DFT results

In the lab, SrO2 (I4/mmm) shows a = 3.57, c = 6.63 Å (tetragonal, X-ray diffraction). SrO2 (I4/mmm) was studied in r2SCAN, where its lattice constant a equals 3.538 Å and its lattice constant c equals 6.675 Å.
Within revTPSS, Fe2P-type Pt2Ge is found to have a volume of 15 Å³/atom.
Within PBEsol, Ag2Mo2O7 (P-1) is found to have an electronic permittivity of 6.59.
Experiment gives LiTi2O4 (Fd-3m) a highest zone-centre phonon of 625 cm⁻¹ (at 294 K, by Raman scattering, on a single-crystalline film). Within rev-vdW-DF2, spinel LiTi2O4 (remark: without LO-TO splitting) is found to have a top optical phonon of 625 cm-1.
Experiment gives BaCrO4 (Pnma) a volume of 15.38 Å³/atom (diffraction). Within RPBE, barite-type BaCrO4 is found to have a volume of 17 Å³/atom.
In the lab, RbBr (Fm-3m) shows a volume of 40.65 Å³/atom (diffraction). Within vdW-DF3-opt2, rock-salt RbBr is found to have a volume of 40 Å³/atom.
In the lab, MgAg (Pm-3m) shows a formation enthalpy of -36.9 kJ/mol, or -0.1912 eV/atom (273 K, tin solution calorimetry). Within revPBE, β′-MgAg is found to have an energy of formation of -0.2 eV/atom.
In the lab, Hg3AsS4Cl (P63mc) shows a band gap of 2.41 eV (optical absorption). Within r2SCAN, Hg3AsS4Cl (P6_3mc) is found to have a calculated band gap of 1.8 eV.